Simulation summary

r²SCAN predicts that CrIr$_{3}$ (Pm$\bar{3}$m, No. 221) (remark: without LO-TO splitting) has a highest optical phonon frequency at Γ of 199 cm-1.

PBEsol gives Y$_{4}$Ga$_{2}$N (I4/mmm, No. 139) (remark: without LO-TO splitting) a highest optical phonon frequency at Γ of 473 cm-1.

r2SCAN+D3(BJ) predicts that tetragonal YNbO4 (I41/a) (+1.5% uniaxial strain along [001]) (remark: without LO-TO splitting) has a highest optical phonon frequency at Γ of 806 cm-1. Experimentally, unstrained YNbO4 (M fergusonite (monoclinic), C2/c) has a highest zone-centre phonon of 832 cm⁻¹ (Raman-active modes only, Raman spectroscopy).

r²SCAN predicts that CaTiSb$_{2}$ (R3m, No. 160) (remark: without LO-TO splitting) has a highest optical phonon frequency at Γ of 230 cm-1.

PBEsol+U predicts that cubic BaFeO$_{3}$ (under 6 GPa) (remark: without LO-TO splitting) has a highest optical phonon frequency at Γ of 491 cm-1.

PET-OMAD-S (machine-learned potential) predicts that Be5STe4 (Imm2) (remark: without LO-TO splitting) has a highest optical phonon frequency at Γ of 546 cm-1.

PBEsol gives Tl$_{2}$SrPbBr$_{6}$ (R3, No. 146) (remark: without LO-TO splitting) a highest optical phonon frequency at Γ of 144 cm-1.

PBEsol predicts that CsK$_{2}$Cl$_{3}$ (P$\bar{3}$m1, No. 164) (remark: without LO-TO splitting) has a highest optical phonon frequency at Γ of 175 cm-1.

r²SCAN gives silicon(IV) oxide (C2, No. 5) (remark: without LO-TO splitting) a highest optical phonon frequency at Γ of 1206 cm-1. Experiment gives SiO2 (P42/mnm) a highest zone-centre phonon of 966.2 cm⁻¹ (Raman).

PBEsol predicts that V2TaNbC4 (Pmmm) (remark: without LO-TO splitting) has a highest optical phonon frequency at Γ of 765 cm-1.

r²SCAN predicts that Al$_{3}$BN$_{4}$ (P$\bar{4}$3m, No. 215) (under biaxial strain of +0.5% in the (110) plane) (remark: without LO-TO splitting) has a highest optical phonon frequency at Γ of 781 cm-1.

rVV10 gives diarsenic triselenide (P$\bar{3}$m1, No. 164) (+2.4% equibiaxial strain in (0001), other strain components zero) (remark: without LO-TO splitting) a highest optical phonon frequency at Γ of 221 cm-1.